## tetragonal ZnInAlSe4 in I-4
r2SCAN+rVV10 results
density: 4.87 g/cm³
energy above competing phases: -1 meV/atom
cohesive energy: 3.55 eV/atom

## trigonal Hf2NbMn8Al in P3m1
DFT (r2SCAN) results
net moment: 0.00 μB/atom

## triclinic BaNb4O10 in P1
hybrid DFT (HSE06) results
calculated least direct gap: 0.67 eV

## L12 NiPt3 in Pm-3m
DFT (r2SCAN) results
volume: 14.3 Å³/atom

## Gd2Mo3O12 in P-421m, U: 5, valence: 3
r2SCAN+U, with Gd³⁺ and U = 5 eV results
position of the highest filled 4f level by r2SCAN+U: -4.3 eV
position of the lowest empty 4f level by r2SCAN+U: 7.1 eV

## tetragonal Sc4CSb2 in I4/mmm
DFT (r2SCAN) results
remark: the magnetic order is undecided
net moment: 0.17 μB/atom

## hexagonal CaNi2Si in P63/mmc
DFT (r2SCAN) results
volume: 16.7 Å³/atom
experiment: volume = 17.16 Å³/atom (diffraction)

## Pd4Cu3 in C2/m
DFT (r2SCAN) results
volume: 13.6 Å³/atom

## tetragonal CaPd2O4(101) surface in I41/a
DFT (r2SCAN) results
surface energy: 1.23 J/m2

## chalcopyrite-type LiPN2
hybrid DFT (HSE06) results
calculated least direct gap: 6.05 eV

## Mo5Cr11 in Pm, no spin
r2SCAN+rVV10 results
shear modulus: 131 GPa
Young's modulus: 339 GPa

## GaAl4Sb5 in Imm2, (152) surface
r2SCAN+rVV10 results
surface energy: 0.75 J/m2

## tetragonal Ta2Ni9Cu in P4/mmm
DFT (r2SCAN) results
energy of formation: -0.21 eV/atom

## tetragonal Sc5P4Se in I4/m
DFT (r2SCAN) results
energy of formation: -1.78 eV/atom

## CoGa2S4 in I-4
r2SCAN+rVV10 results
energy of formation: -0.74 eV/atom

## Al2SbP in P-4m2
hybrid DFT (HSE06) results
calculated least direct gap: 1.24 eV
density: 3.49 g/cm³
energy above competing phases: 77 meV/atom

## orthorhombic Mg3MoN4 in Pmn21
DFT (r2SCAN) results
density: 3.65 g/cm³
energy above competing phases: -82 meV/atom
cohesive energy: 4.74 eV/atom

## tetragonal Ir5Ge7 in I4mm
DFT (r2SCAN) results
net moment: 0.00 μB/atom

## orthorhombic Tl2Cu2SnTe4(101) surface in Ibam
r2SCAN+rVV10 results
work function: 4.91 eV

## monoclinic IrWO6 in P21/c
DFT (r2SCAN) results
energy of formation: -1.40 eV/atom

## tetragonal NpPd8 in I4/mmm
DFT (r2SCAN) results
remark: the magnetic order is undecided
net moment: 0.00 μB/atom

## Sn2Se3 in Pnma
r2SCAN+rVV10 results
lattice thermal conductivity in its best direction at 300 K by the Boltzmann equation in r2SCAN: 2.93 W/(m K)

## orthorhombic Sc5As4Te in Immm
DFT (r2SCAN) results
bulk modulus: 86 GPa

## hexagonal BaZnSi in P63/mmc
DFT (r2SCAN) results
net moment: 0.00 μB/atom